Calculated properties

crystal  symmetry  case  functional  calculated Eg [eV]  experiment
intermetallic MoRh  P4/mmm, #123  -  LAK  0.00  MoRh (phase not stated): band gap = 0 eV (a metal, no gap)
Sr₄Ir₄AlCdSi₂  I4mm, #107  -  optB88-vdW  0.00  -
ordered In₀.₅Ga₀.₅N  P4̄m2, #115  -  B3PW91  1.70  In0.5Ga0.5N (alloy, wurtzite, P63mc): band gap = 1.75 eV (film, 295 K, optical absorption)
magnesium scandium zirconium nitride MgScZr₂N  P4/mmm, #123  -  MS-PBEl  0.00  -
ordered Cd₀.₅Zn₀.₅GeO₂  Pm, #6  -  DFT-PBEsol  1.35  -
IrRh3  I4/mmm  -  optB88-vdW  0.00  -
hcp Rh  P63/mmc  at 12 GPa  DFT (LDA)  0.00  Rh (Fm-3m) at ambient pressure: band gap = 0 eV (a metal, no gap)
beryllium lead antimonide BePbSb₂  I4̄2d, #122  +1% biaxial strain in the (100) plane  DFT-r2SCAN  0.00  -